Computed values

C15 ZrFe2; revPBE; bulk modulus 139 GPa [experimental value: bulk modulus 148.2 GPa (longitudinal and transverse sound velocities)]